Calculated properties

ordered Hf0.5Zr0.5O2 (R-3m, #166), pressure: 3 GPa; r2SCAN meta-GGA; calculated minimum direct band gap 4.184 eV
hafnium(IV) silicate (HfSiO4) (Ima2, #46), +0.5% strain applied along the [100] axis; HSE06@PBE; calculated minimum direct band gap 6.141 eV
rock-salt potassium hydride; HSE06@PBE; calculated minimum direct band gap 4.480 eV
orthorhombic CaHfO3 (Pnma), +1.5% biaxial strain in the (100) plane; DFT-LDA; calculated minimum direct band gap 4.372 eV
ordered Hf0.5Ti0.5O2 (P-4m2, #115); r2SCAN meta-GGA; calculated minimum direct band gap 2.852 eV
GeBiSbTe4, 2D sheet; HSE06@PBE; calculated minimum direct band gap 0.978 eV
GeZr2O6 (C2), +1% uniaxial strain along [001]; DFT (PBE); calculated minimum direct band gap 4.603 eV
ZrWO5 (I4mm, #107); DFT (PBE); calculated minimum direct band gap 1.412 eV
PbGePAs (R3m, #160), pressure: 2 GPa; PBE0; calculated minimum direct band gap 1.804 eV
anatase TiO2 (I41/amd); r2SCAN meta-GGA; calculated minimum direct band gap 3.038 eV [lab value: smallest direct gap 3.98 eV (anatase, experiment quoted from earlier work)]
chalcopyrite CGSe (I-42d, #122), +0.5% strain applied along the [110] axis; mBJ; calculated minimum direct band gap 1.030 eV [lab value: unstrained CuGaSe2 (chalcopyrite, I-42d): band gap 1.7 eV (298 K)]
ordered Cd0.5Zn0.5S0.5Se0.5 (Pmm2, #25); PBE0@PBE; calculated minimum direct band gap 2.506 eV [lab value: Cd0.5Zn0.5S0.5Se0.5 (wurtzite, P63mc): band gap 2.45 eV (film, 300 K, optical transmission)]
TaNb3P4 (C2), -1.5% biaxial strain in the (001) plane; HSEsol (remark: doubtful: the step to a band edge, which was taken from another method's bands, may not hold here); calculated minimum direct band gap 0.256 eV
beta-Ge3N4 (P63/m); LDA (VWN); calculated minimum direct band gap 2.137 eV
tetragonal lead(II) titanate (P4mm, #99), biaxial ε∥ = -3%, (001) plane; r²SCANh; calculated minimum direct band gap 3.862 eV
Bi3Sb3Te4Se2 (P3m1, #156); HSE06 hybrid DFT (remark: doubtful: the step to a band edge, which was taken from another method's bands, may not hold here); calculated minimum direct band gap 0.445 eV
rock-salt MgS (Fm-3m), +5.4% shear strain between [001] and [110]; B3LYP; calculated minimum direct band gap 4.905 eV
GaB5P6 (Cm), +1.5% biaxial strain in the (001) plane; GFN1-xTB (tight binding); calculated minimum direct band gap 0.376 eV
ordered Ba0.5Ca0.5HfO3 (P4/mmm, #123); DFT (PBEsol); calculated minimum direct band gap 3.885 eV
GeZrSi2O8 (I-4m2, #119); DFT (PBE); calculated minimum direct band gap 1.278 eV
HfGe2SiO8 (Cmm2, #35); DFT (PBEsol); calculated minimum direct band gap 2.245 eV
KLuS2 (R-3m); WC; calculated minimum direct band gap 3.096 eV
perovskite BaZrS3 (Pnma), +3% biaxial strain in the (100) plane; GLLB-SC; calculated minimum direct band gap 2.010 eV [lab value: unstrained BaZrS3 (Pnma): band gap 1.94 eV (powder)]
ordered Sn0.25Ge0.25Si0.5O2 (P3, #143), +2.4% biaxial strain in (0001), no Poisson relaxation; HSE06@PBE; calculated minimum direct band gap 5.345 eV
Ga5AlN6 (R3); WC; calculated minimum direct band gap 2.313 eV
ordered CaZr0.5Ti0.5O3 (P4/mmm, #123); PBE0; calculated minimum direct band gap 4.840 eV
Sc2In2AlGaN6 (Pm, #6); DFT (PBE); calculated minimum direct band gap 1.708 eV
4H-carborundum (P6_3mc, #186); LDA+SOC; calculated minimum direct band gap 3.291 eV [lab value: SiC (3C, F-43m): smallest direct gap 6.0 eV (298 K)]
ordered Ge0.125Si0.875 (P3m1, #156); DFT-LDA; calculated minimum direct band gap 0.765 eV
KNbO2S (P4mm), +1.5% biaxial strain in the (001) plane; GW (G0W0@PBE); calculated minimum direct band gap 3.459 eV
Ca6HfO8 (Fm-3m); HSE06@PBE; calculated minimum direct band gap 6.127 eV
Bi2O2Se (I4/mmm), at 4.5 GPa; GW (G0W0@PBE); calculated minimum direct band gap 2.099 eV